We ran HSE06 hybrid DFT on the (010) surface of HfZrO4 in Pc (10.5 Å film) (remark: doubtful: the cells may differ in a second way, such as a distortion that only some of them made, so their differences needn't come from the stated change) and found that its conduction band minimum below the vacuum level is 2.75 eV.

When a (11-20) slab of ordered AlP0.5As0.5 in R3m (6.0 Å thick film) is calculated with DFT (PBE), the conduction band minimum below the vacuum level is 5.08 eV.

When an ultrathin sheet of ordered GaTe0.5Se0.5 in R3m (number of layers: 3) is calculated with PBEsol+D3(BJ)+SOC (remark: doubtful), the conduction band minimum below the vacuum level is 4.78 eV.

We ran DFT-LDA on an ultrathin sheet of GaIn5Se6 in Cm (1 layer thick) (remark: doubtful) and found that its conduction band minimum below the vacuum level is 4.44 eV.

We ran AM05 on the (010) surface of marcasite-type OsP2 in Pnnm (11.8 Å film) and found that its conduction band minimum below the vacuum level is 4.69 eV.

We ran DFT (PBE) on a neutral Se vacancy (3-fold site) in a sheet of Bi2Se3 (35-atom cell) and found that its conduction band minimum below the vacuum level is 4.81 eV.

When an ultrathin sheet of hexagonal CdH2O2 (1 layer thick) is calculated with DFT-LDA, the conduction band minimum below the vacuum level is 2.39 eV.

When a (110) slab of AlSb (17.4 Å thick film) is calculated with DFT (PBEsol), the conduction band minimum below the vacuum level is 4.27 eV. When it is measured, the electron affinity is 3.6 eV ((110) face, photoelectric threshold minus the band gap).

We ran DFT (PBEsol) on a (0001) slab of CrSr3N3 in P63/m (10.5 Å thick film) (remark: doubtful) and found that its conduction band minimum below the vacuum level is 2.33 eV.

We ran HSE06 hybrid DFT on an ultrathin sheet of InOCl in Pmmn (number of layers: 2) and found that its conduction band minimum below the vacuum level is 4.72 eV.

We ran vdW-DF2 on a (010) slab of SrSO3 in P21/m (10.5 Å thick film) and found that its conduction band minimum below the vacuum level is 2.53 eV.

When the (11-20) surface of YTeCl in P63mc (6.4 Å film) is calculated with r2SCAN meta-GGA, the conduction band minimum below the vacuum level is 3.28 eV.

We ran DFT (PBEsol) on the (110) surface of Pb2TeS in P4/mmm (12.6 Å film) and found that its conduction band minimum below the vacuum level is 4.01 eV.

When a (0001) slab of Cu3AgO2 in R-3m (9.2 Å thick film) is calculated with HSE06 hybrid DFT, the conduction band minimum below the vacuum level is 4.09 eV.

When an ultrathin sheet of CdI2-type PtO2 (number of layers: 4) is calculated with vdW-DF-C09, the conduction band minimum below the vacuum level is 5.87 eV.

When a (010) slab of SnHfZn2O6 in P21/c (5.4 Å thick film) is calculated with DFT-LDA, the conduction band minimum below the vacuum level is 4.68 eV.